Benchmark for elpasolite Cs2NaSbCl6

Lattice constant a: calculated: GGA-PBEsol 10.71 Å; r²SCAN 10.76 Å | expt.: 10.77 Å (cubic, powder X-ray diffraction); 10.778 Å (X-ray powder diffraction)